DFT results

[GGA-PBEsol] InAlN2 (R3m): calculated electronic band gap = 0.8 eV [lab value: Al0.5In0.5N (alloy, wurtzite, P63mc): optical gap = 2.56 eV (film, sputtered on sapphire, degenerate n-type 10^20-10^21 cm-3, Burstein-Moss shifted)]
[WC] TaHfC2 (P4/mmm): calculated electronic band gap = 0.0 eV
[optB88-vdW] NaCl (common salt), +0.75% (001) biaxial strain: calculated electronic band gap = 5.1 eV [lab value: unstrained NaCl (Fm-3m): band gap = 8.5 eV]
[GGA-PBEsol] Ga2Ca (R-3m), in the unit cell of CaSi2: calculated electronic band gap = 0.0 eV
[PW91] NaZnSb (P4/nmm), +2% biaxial strain in the (001) plane: calculated electronic band gap = 0.0 eV
[HSE06@PBE] PbFCl-type CaFCl: calculated electronic band gap = 7.3 eV
[GGA-PBE] TiSiC2 (P-4m2), on the lattice of GeSiC2: calculated electronic band gap = 0.6 eV
[r²SCAN] ordered Hf0.5Zr0.5Ge0.5Si0.5 (P4/mmm): calculated electronic band gap = 0.0 eV